First-principles data

Calculations on MoAl₂ in P6/mmm with r2SCAN yield a volume of 15.0 Å³ per atom. In the lab, SnO2 (P42/mnm) shows a volume of 11.92 Å³/atom (diffraction). With LDA, we obtain for tin(IV) oxide (SnO₂) in P-3m1 a volume of 12.9 Å³ per atom. Calculations on TaNbC in P3m1 with r2SCAN yield a volume of 14.0 Å³ per atom. Calculations on delta′-LiAl3 in Pm-3m with r2SCAN yield a volume of 16.0 Å³ per atom. Experimentally, unstrained Ta (Im-3m) has a volume of 18.06 Å³/atom (diffraction). With CHGNet 0.3.0 (machine-learned potential), we obtain for α-elemental tantalum ((001) plane strained biaxially by -1%) a volume of 18.3 Å³ per atom. Calculations on YAlN₂ in P3m1 ((0001) plane strained biaxially by +3%) with LDA yield a volume of 14.0 Å³ per atom. When BaPbO3 (C2/m) is measured, the volume is 15.47 Å³/atom (diffraction). Calculations on barium lead oxide (BaPbO₃) in R3m with PET-OMat-S (machine-learned potential) yield a volume of 16.5 Å³ per atom. When YIr (Pm-3m) is measured, the volume is 19.65 Å³/atom (diffraction). Calculations on B2 YIr with PBEsol yield a volume of 19.4 Å³ per atom. In the lab, unstrained C (Fd-3m) shows a volume of 5.67 Å³/atom (323 K, diffraction). With PET-OMAD-S+D3(BJ) (machine-learned potential), we obtain for cubic diamond (carbon) ((001) plane strained biaxially by -2%) a volume of 5.4 Å³ per atom. With PBE, we obtain for SnSi₃ in P3m1 a volume of 24.0 Å³ per atom. With MACE-MPA-0 (machine-learned potential), we obtain for WTaGe₂Si₂ in P4/mmm a volume of 14.8 Å³ per atom. As measured, Cd (P63/mmc) has a volume of 21.59 Å³/atom (diffraction). Calculations on hcp elemental cadmium in P6₃/mmc with PET-OMat-S (machine-learned potential) (remark: doubtful: it relaxed to a cell whose proportions differ from the given one's by over 8%) yield a volume of 22.7 Å³ per atom.